compound & space group & case & expt. & functional & volume [Å³ per atom] \\
\hline
CdSO4 & Cmcm, orthorhombic & - & CdSO4 (Pmn21): volume 12.12 Å³/atom (diffraction) & r²SCAN+rVV10 & 13 \\
LiCuFe2Te4 & I-42m, tetragonal & - & - & r²SCAN+rVV10 & 27 \\
TlInCl2 & Pnma, orthorhombic & - & - & r²SCAN+rVV10 & 29 \\
Na2Ir2SnC & Immm & - & - & r2SCAN & 21 \\
GeBr4 & I-43m, cubic & - & GeBr4 (P21/c): volume 34.68 Å³/atom (93 K, diffraction) & rev-vdW-DF2 & 40 \\
RbCaAs & P4/nmm, tetragonal & - & - & r2SCAN & 35 \\
Na2TlIn & F-43m, cubic & - & - & r2SCAN & 25 \\
Co4Sb3As9 & R3 & - & - & PBE & 19 \\
Np2Se4S & P4_2/nmc, tetragonal & - & - & r²SCAN+rVV10 & 22 \\
ThUSb4 & P4mm, tetragonal & - & - & r²SCAN+rVV10 & 28 \\
YGaF6 & R-3, rhombohedral & - & - & PBE & 17 \\
PtGeF6 & R-3, rhombohedral & - & - & r2SCAN & 13 \\
Ba(OH)2 & P2_1, monoclinic & - & Ba(OH)2 (P21/c): volume 12.35 Å³/atom (10 K, diffraction) & r²SCAN+rVV10 & 12 \\
RbYZnO3 & R3m, rhombohedral & - & - & HSE06 & 15 \\
SrMg4PbSb2 & R-3m, rhombohedral & - & - & r2SCAN & 29 \\
BaLuAuSe3 & Cmcm, orthorhombic & - & - & r²SCAN+rVV10 & 26 \\
La2ScAlO6 & C2/m & - & - & HSE06 & 12 \\
Cr2SiO6 & P4_2/mnm, tetragonal & - & - & PBE & 9 \\
Ta6Ni5B4 & Imm2, orthorhombic & - & - & PBE & 12 \\
YNiAl2Si & I4/mmm, tetragonal & - & - & PBE & 17 \\
antifluorite Rb2Te & Fm-3m, cubic & - & - & r2SCAN & 52 \\
chalcopyrite-type CuPN2 & - & - & - & PBE & 10 \\
MgRhGa & P4/nmm, tetragonal & - & - & PBEsol & 17 \\
MnCl3 & Fddd, orthorhombic & - & - & r2SCAN & 24 \\
WFeCo2H & P4/mmm, tetragonal & - & - & r2SCAN & 9 \\
NaCa2Fe2O5 & C2, monoclinic & - & - & PBE+U & 12 \\
BeB2C2 & Pbcm, orthorhombic & treated as non-magnetic & - & PBE & 8 \\
Sr2HfGeO6 & I4/m, tetragonal & - & - & r²SCANh & 12 \\
CaRh4As3 & P4/mmm & - & - & r2SCAN & 17 \\
Zn2Ni3GaO8 & C2/m, monoclinic & - & - & r2SCAN & 10 \\
BaMg2Cu2 & I4/mmm & - & - & PBE & 24 \\
EuNi2As2 & I4/mmm & - & - & PBE & 17 \\